[rVV10] matlockite-type BrFPb: theoretical Eg = 2.44 eV
[DFT-PBEsol] scandium niobium indium carbide ScNbInC in P3̄m1: formation energy = -0.55 eV per atom
[N12] hafnium zirconium tin sulfide Hf₂ZrSnS₈ in P1̄, P-1 order: harmonic average of the effective mass of holes over crystal directions = 0.856 m₀
[PET-OMat-S (machine-learned potential)] RuCu₃Ni₅ intermetallic in I4̄m2: V/N = 13.7 Å3/atom
[DFT-r2SCAN] strontium cobalt nickel oxide SrCoNi₃O₈ in R3̄m: formation energy = -1.44 eV per atom
[PET-OMat-S (machine-learned potential)] Hf3Zr3GeSi2 in P-62m: Hill-averaged shear modulus GH = 59.00 GPa, isotropic Young's modulus in the Voigt–Reuss–Hill (VRH) scheme = 153.6 GPa, c11 = 206.7 GPa, c12 = 90.96 GPa, c13 = 101.3 GPa, c33 = 166.2 GPa
[rVV10] arsenic(III) oxide (As₂O₃) in R3m, -3% uniaxial strain along [1-100] (remark: doubtful: it relaxed to a cell whose proportions differ from the given one's by over 8%): effective mass of electrons = 0.44 m₀
[DFT-PBEsol] ordered Na₀.₅Li₀.₅NbSe₂ in P3̄m1: εs = 14.9
[DFT-HSE06] CoPtNi₂Ag₄ intermetallic in I4mm (remark: doubtful): V/N = 15.4 Å3/atom
[evGW0@r2SCAN] sulphur (S) in P3₂21, at 1.5 GPa: theoretical minimum vertical band gap = 3.894 eV
[DFT-PBEsol] MnPd8 in I4/mmm, spins alternating (110) planes: V/N = 14.4 Å3/atom
[HISS] DyAgSe2 in R-3m: maximum local spin moment = 4.779 μB
[AM05] Rh5Fe in P4/mmm (remark: not the ground state; doubtful: it includes the strain energy of another functional's geometry): formation energy = 0.00 eV per atom
[DFT-PBEsol] ordered Hf₀.₅Ti₀.₅Si₂ in F222, +2.4% biaxial strain in the (001) plane (remark: doubtful): strain energy per atom = 16.30 meV/atom
[MACE-MPA-0 (machine-learned potential)] SeTe₂Zn₃ in C2/c: V/N = 23.1 Å3/atom
[DFT-r2SCAN] Y₂PtPd₃ intermetallic in R3̄m: mean density of states in a window of roughly ±0.2 eV centred on EF = 0.473 states/eV per atom
[DFT-PBEsol] cesium lanthanum sulfide CsLaS₂ in P6₃/mmc: formation energy = -1.92 eV per atom
[DFT-PBEsol] CdMg3Te4 in Pmm2: 193 nm refractive index = 1.337, Im(ñ) at 193 nm = 2.365, static refractive index n(0) averaged over directions = 2.495
[PBEsol+DMFT] TiMoCo₃Pt₃ intermetallic in P4̄m2, on the lattice of TiMoCo3Al3: long-time d-shell moment in the paramagnet (maximum over sites) = 0.660 μB, largest unscreened (instantaneous) d-shell local moment = 1.767 μB, mass enhancement m*/m = 1.688
[DFT-HSE06] sodium aluminum fluoride (Na₃AlF₆) in I4/mmm: V/N = 14.5 Å3/atom [lab value: Na3AlF6 (P21/c): volume = 11.79 Å³/atom (295 K, diffraction)]
[DFT-PBEsol] vanadium hafnium tantalum oxide VHfTaO₆ in P4₂nm: theoretical Eg = 0.00 eV
[DFT-r2SCAN] HgCdSSe in P3m1 (remark: doubtful: the gap is so narrow that the bands may be inverted): harmonic average of the effective mass of holes over crystal directions = 0.089 m₀
[DFT-PBEsol] strontium platinum oxide SrPtO₃ in P6₃/mmc (remark: doubtful: the cell is unstable against strain in DFT): c11 = 151.6 GPa, c12 = 57.01 GPa, c13 = 45.26 GPa, c33 = 233.8 GPa, c44 = -32.82 GPa
[DD-PBE0] Bi₂CN₂O₂ in P3̄m1: theoretical minimum vertical band gap = 3.333 eV
[DFT (LDA)] Br₄Cl₂LiRbTe in C2 (remark: doubtful): harmonic average of the effective mass of holes over crystal directions = 5.694 m₀
[PET-OMAD-S (machine-learned potential)] Cs6BiSbS6 in R3m: V/N = 36.2 Å3/atom
[DFT-PBEsol] ordered Sn₁.₅Si₀.₅Pb in P3m1: V/N = 34.1 Å3/atom
[DFT-PBEsol] double perovskite Br₆Cs₂NaY, +1.6% biaxial strain in the (001) plane, other dimensions held: strain energy per atom = 2.090 meV/atom, average in-plane normal stress (+ tensile, − compressive) = 0.632 GPa
[DD-r2SCANH] C₁₈H₄Cl₄N₄S₄ in P1̄ (remark: doubtful: the k-mesh, or the interpolation on it, may be too coarse): theoretical Eg = 2.47 eV
[DFT-r2SCAN] AlGa₅P₄Sb₂ in P3m1: V/N = 23.0 Å3/atom
[DFT-r2SCAN] lutetium manganese ruthenium germanide LuMnRuGe₂ in I4̄m2: net magnetization = 0.57 μB/atom
[PET-OMat-S (machine-learned potential)] PdNi3S4 in P-43m: bulk modulus B0 = 49 GPa